First-principles data

According to DFT-PBE, the (100) surface of Ga2AlP3 (Imm2) (5.8 Å film) has a calculated smallest direct gap of 0.716 eV. At the PBE+D3 level, Sn at the Ga position (SnGa) in GaSb (I-4m2) (25% Sn-doped) shows a DOS within ~0.4 eV of EF of 0.442 states/eV per atom. At the DFT-PBE level, HfSi2N4 (Cc) shows a cell volume per atom of 11 Å3/atom. According to SevenNet-0 (machine-learned potential), a neutral S-site vacancy (VS) (site 2 of 3) in ordered HfS1.5Te0.5 (P3m1) (24-atom supercell, referenced to the pure elements) (remark: doubtful: it includes the strain energy of another functional's geometry) has an energy of formation of 3.4 eV. At the DFT-HSE06 level, H2NiO2 (P-3m1) shows a maximum atom-resolved spin moment of 1.728 μB. Experimentally, it has an ordered moment of 2 μB (beta, brucite type, powder, for Ni, neutron diffraction). According to rSCAN, a two-dimensional crystal of NbSTe (R3m) (3 layers thick) (remark: doubtful) has a vacuum work function of 5.1 eV. At the PET-OMat-S (machine-learned potential) level, a (110)-oriented MoN surface (I4/mmm) (film thickness 6.0 Å) shows a surface energy σ of 1.6 J/m2. According to DFT-PBEsol, a (001)-oriented WCoB surface (Pnma) (film thickness 13.1 Å) has a ⟨dNN⟩ of 2.147 Å, a film thickness measured between the outermost atomic centers of 11.83 Å and a shortest interatomic distance of 2.013 Å. According to DFT-PBEsol, a neutral Si-site vacancy (VSi) (site 1 of 3) in SiO2 (C2) (24-site supercell) has a net spin magnetisation per cell of 2 μB and a maximum atom-resolved spin moment of 0.609 μB. According to DFT-PBE, Fe3Co2Ni (Cmmm) has an enthalpy of formation of 0.0 eV per atom. According to r2SCAN+SOC, Hf3ZrMoWN6 (R3) (remark: doubtful: it includes the strain energy of another functional's geometry) has an enthalpy of formation of -1.1 eV per atom. At the DFT (LDA) level, Ag2LiZn (P4/mmm) (remark: doubtful: it includes the strain energy of another functional's geometry) shows a mixing energy relative to AgZn and AgLi in the Pm-3m structure of -49.11 meV/atom. According to MACE-MPA-0 (machine-learned potential), Fe substituting for Ga (next to 4 P) in Ga3P2As (P3m1) (1 in 12) has a substitution energy E_sub of 1.5 eV. According to rev-vdW-DF2, Cl at the S position (ClS) (next to 3 Zr) in ordered Hf0.5Zr0.5S2 (P-3m1) (1-in-16 replacement) has a lattice parameter a of 3.619 Å, a c-axis length of 11.70 Å, a ⟨dNN⟩ (dopant site, 3-fold coordination) of 2.671 Å and a relative change in volume per atom of -0.200 %. According to DFT-PBEsol, a neutral Li-site vacancy (VLi) in Li2O (R-3m) (+1.6% biaxial strain in the (111) plane, 24-atom supercell) has an average outward breathing displacement of the defect's nearest neighbours of 0.091 Å and a greatest distance moved by any host atom of 0.211 Å. According to PBE0@PBE, a two-dimensional crystal of ordered In0.5Ga0.5Se (R3m) (4 layers thick) has a calculated bandgap of 1.7 eV. According to DFT-HSE06, Ga5Al2PAs6 (Cm) has a calculated largest eigenvalue gap in the neighborhood of the Fermi level of 1.499 eV and a calculated E_LUMO − E_HOMO of 1.499 eV. At the DFT-r2SCAN level, a (010)-oriented TaW surface (Cmmm) (film thickness 6.9 Å) shows a vacuum work function of 4.9 eV. According to DFT-PBEsol, In3AlGaP5 (Cm) has a shortest interatomic distance of 2.356 Å. At the DFT (LDA) level, Ta substituting for Nb (site 2 of 2) in NbMoN2 (P3m1) (1 in 8) shows a DOS within ~0.4 eV of EF of 0.328 states/eV per atom. At the MACE-MPA-0 (machine-learned potential) level, MnSiSb2 (P3m1) (remark: doubtful: it relaxed to a cell whose proportions differ from the given one's by over 8%) shows a cell volume per atom of 29 Å3/atom. At the DFT-PBEsol level, Cd at the Ga position (CdGa) in AlScGaN3 (I4mm) (1-in-5 replacement) shows a lattice parameter a of 3.061 Å, a c-axis length of 12.82 Å, a ⟨dNN⟩ (dopant site, 6-fold coordination) of 2.293 Å and a relative change in volume per atom of 2.505 %. According to DFT-PBEsol, Sb at the Sn position (SbSn) in SnSi2O6 (C2) (1-in-4 replacement) (remark: doubtful) has a substitution energy E_sub of 1.6 eV. At the PET-OMat-S (machine-learned potential) level, TaVNbN3 (P3) shows a cell volume per atom of 11 Å3/atom.